Computed values

LiAl2H7 (C2/c) was studied in HSE06 hybrid DFT, where its computed Eg^dir equals 4.68 eV. Within HSE06 hybrid DFT, BiOsO4 (C2/c) is found to have a computed Eg^dir of 1.82 eV. monoclinic Sr₂ZnAsN (P2₁/m, No. 11) was studied in HSE06 hybrid DFT, where its computed Eg^dir equals 1.54 eV. orthorhombic Ba₃ScInN₄ (Pnna, No. 52) was studied in r2SCAN meta-GGA, where its computed Eg^dir equals 1.90 eV. Cu3O2(O2) (P-1) was studied in HSE06 hybrid DFT, where its computed Eg^dir equals 2.74 eV, its calculated density equals 5.91 g/cm3 and its energy above the convex hull of competing phases equals 139 meV atom⁻¹. triclinic GaP₃N₆ (P1, No. 1) was studied in r2SCAN+rVV10, where its computed Eg^dir equals 4.08 eV. calcium ferrite-type strontium samarium oxide was studied in r2SCANh (remark: 4f levels left out), where its computed Eg^dir equals 4.80 eV and its computed band gap in the presence of spin-orbit coupling equals 4.78 eV. Within HSE06 hybrid DFT, orthorhombic boron nitride (BN) (Amm2, No. 38) is found to have a computed Eg^dir of 2.91 eV. In experiments on BN (hexagonal (layered), P63/mmc), the smallest direct gap is 6.42 eV (film, 300 K, photocurrent excitation spectroscopy). rhombohedral AuScS₂ (R3̄m, No. 166) was studied in r2SCAN+rVV10, where its computed Eg^dir equals 2.19 eV. tetragonal LiMg₂AlTe₄ (I4̄2m, No. 121) was studied in HSE06 hybrid DFT, where its computed Eg^dir equals 3.32 eV. hexagonal FrWCl₇ (P6₃/mmc, No. 194) was studied in r2SCAN meta-GGA, where its computed Eg^dir equals 0.16 eV. rhombohedral nickel stannate (NiSnO₃) (R3̄, No. 148) was studied in r2SCANh, where its computed Eg^dir equals 3.18 eV, its calculated density equals 6.80 g/cm3 and its energy above the convex hull of competing phases equals 58 meV atom⁻¹. Within r2SCAN+U, tetragonal NiVF₄ (P4̄2₁m, No. 113) is found to have a computed Eg^dir of 1.43 eV. Within r2SCAN meta-GGA, rhombohedral KLaTc₂O₆ (R32, No. 155) is found to have a computed Eg^dir of 1.49 eV. Within HSE06 hybrid DFT, rhombohedral Zn₃RuSe₈ (R3̄, No. 148) is found to have a computed Eg^dir of 1.07 eV. Within r2SCAN meta-GGA, BaWF8 (P42/mbc) is found to have a computed Eg^dir of 3.86 eV. KLaAg6Sc3TaO12 (P312) was studied in r2SCAN meta-GGA, where its computed Eg^dir equals 2.21 eV. Within r2SCAN+U, Ni3TiO5 (P21/m) is found to have a computed Eg^dir of 2.35 eV. rhombohedral Mn₆TeO₁₂ (R3̄, No. 148) was studied in HSE06 hybrid DFT, where its computed Eg^dir equals 2.18 eV. Within HSE06 hybrid DFT, tetragonal MnRhO₄ (I4₁md, No. 109) is found to have a computed Eg^dir of 1.75 eV. Within HSE06+D3, triclinic RuPoBr₆ (P1̄, No. 2) is found to have a computed Eg^dir of 1.44 eV and a calculated density of 5.41 g/cm3. Within r2SCAN+rVV10, orthorhombic BiIn₃Te₆ (Pnma, No. 62) is found to have a computed Eg^dir of 0.48 eV. Within HSE06+D3, orthorhombic Sb₂SeS₂ (Pnma, No. 62) is found to have a computed Eg^dir of 1.46 eV, a calculated density of 5.43 g/cm3 and an energy above the convex hull of competing phases of 7 meV atom⁻¹. In experiments on Sb2SeS2 (alloy, Pnma), the band gap is 1.42 eV (film, optical transmission). Within HSE06 hybrid DFT, monoclinic zirconium trisulfide (ZrS₃) (P2₁/m, No. 11) is found to have a computed Eg^dir of 2.06 eV. As measured, ZrS3 (P21/m) has a smallest direct gap of 2.57 eV (ZrSe3 type, single crystal, E perpendicular to b, optical absorption). LaCu2InO5 (Pc) was studied in r2SCAN meta-GGA, where its computed Eg^dir equals 1.28 eV. Within HSE06 hybrid DFT, monoclinic LiMg₂Si₄N₇ (P2₁, No. 4) is found to have a computed Eg^dir of 5.74 eV, a calculated density of 3.11 g/cm3 and an energy above the convex hull of competing phases of 40 meV atom⁻¹. Within HSE06 hybrid DFT, hexagonal silicon pyrophosphate (SiP₂O₇) (P6₃/m, No. 176) is found to have a computed Eg^dir of 8.19 eV, a calculated density of 2.87 g/cm3 and an energy above the convex hull of competing phases of -35 meV atom⁻¹. Experimentally, SiP2O7 (AIII, monoclinic, P21/c) has a density of 3.046 g/cm³ (single crystal, X-ray density, X-ray diffraction). Zn3(PO4)2 (P-1) was studied in HSE06 hybrid DFT, where its computed Eg^dir equals 5.59 eV. Within HSE06 hybrid DFT, orthorhombic magnesium orthosilicate (Mg₂SiO₄) (Cmc2₁, No. 36) is found to have a computed Eg^dir of 6.75 eV. Measurements on Mg2SiO4 (forsterite, Pnma) find a band gap of 8.8 eV (298 K, approximate value). hexagonal cesium auride oxide (Cs₃AuO) (P6₃/mmc, No. 194) was studied in r2SCANh, where its computed Eg^dir equals 2.38 eV, its computed band gap in the presence of spin-orbit coupling equals 2.29 eV, its calculated density equals 5.37 g/cm3 and its energy above the convex hull of competing phases equals -26 meV atom⁻¹. Within HSE06 hybrid DFT, tetragonal K₅AgO₂S (P4/mmm, No. 123) is found to have a computed Eg^dir of 3.00 eV. RuO3 (Cmc21) was studied in r2SCAN+rVV10, where its computed Eg^dir equals 1.23 eV.